First-principles data

## rutile SnO2 (space group P42/mnm), +1.2% biaxial strain in the (001) plane
LAK results
volume per atom: 12.4 Å3/atom
observed: unstrained SnO2 (P42/mnm): volume = 11.92 Å³/atom (diffraction)

## IrO2 (space group P42/mnm), -1.5% biaxial strain in the (001) plane
PBE results
strain perpendicular to the (001) plane: 0.942 %

## As4CdIn4Te (space group R3m)
PBE results
calculated energy band gap: 0.00 eV

## Ga3InN4 (space group P3m1), -0.5% biaxial strain in the (0001) plane
PBE results
energy difference ΔE with respect to the unstrained lattice: 0.666 meV atom⁻¹
mean in-plane stress σ∥ (positive = tensile): -1.679 GPa

## gamma-manganese selenide
PET-OMat-S (machine-learned potential) results
remark: not the ground state
Voigt–Reuss–Hill shear modulus: 16.64 GPa
VRH-averaged elastic modulus E: 44.65 GPa
stiffness matrix element C11: 67.36 GPa
stiffness matrix element C12: 31.73 GPa
stiffness matrix element C13: 37.43 GPa
stiffness matrix element C33: 76.60 GPa

## simple cubic bismuth (space group Pm-3m)
PBE+D4 results
electronic DOS in a window of about ±0.2 eV centered on the Fermi energy: 0.524 states/eV per atom
average Fermi velocity: 17.65 10⁵ m/s

## AgAlH4 (space group I41/a), on the lattice of NaAlH4
PBEsol+D3(BJ) results
remark: without LO-TO splitting
top zone-centre optical mode: 1517 cm⁻¹

## NiTa2O6 (space group P-1)
PBE results
net magnetization: 0.22 Bohr magnetons per atom

## Na2O6SnW (space group R-3)
PBEsol results
volume per atom: 11.8 Å3/atom

## O8SiZr3 (space group Immm), on the lattice of Sn3SiO8
r²SCAN results
conduction-band effective mass: 1.41 mₑ

## molybdenum trioxide, ultrathin sheet, -0.75% biaxial strain in its plane
PBE results
hole effective mass (harmonic mean over directions): 1.238 mₑ
energy difference ΔE with respect to the unstrained lattice: 1.167 meV atom⁻¹
mean normal membrane stress (tension positive): -1.083 N/m

## Sr2HfTiO6 (space group Fm-3m), +1.6% biaxial strain in the (111) plane
PBE results
hole effective mass (harmonic mean over directions): 1.286 mₑ
energy difference ΔE with respect to the unstrained lattice: 6.173 meV atom⁻¹
mean in-plane stress σ∥ (positive = tensile): 4.853 GPa